First-principles data

- wurtzite CdTe: r2SCAN+rVV10 volume 35 Å³/atom; vs experiment: CdTe (F-43m): volume 34.01 Å³/atom (diffraction)
- TaIrTe4 (Pmn21): r2SCAN+rVV10 volume 27 Å³/atom
- Mg₃Te₂Se (Cc): r2SCAN+rVV10 volume 31 Å³/atom
- Ru₀.₀₆₇Al₀.₉₃₃P (F-43m), disordered solid solution: r²SCAN volume 20 Å³/atom
- FeNi₀.₅Pd₀.₅ (P4/mmm), disordered solid solution: r²SCAN volume 12 Å³/atom
- SnP3 (R-3m): r²SCAN volume 21 Å³/atom; vs experiment: volume 20.65 Å³/atom (diffraction)
- CsBiF₆ (R-3): r²SCAN volume 19 Å³/atom; vs experiment: volume 18.78 Å³/atom (diffraction)
- C₂₂H₂₄O₁₆Sm₂ (P-1): r2SCAN+rVV10 volume 10 Å³/atom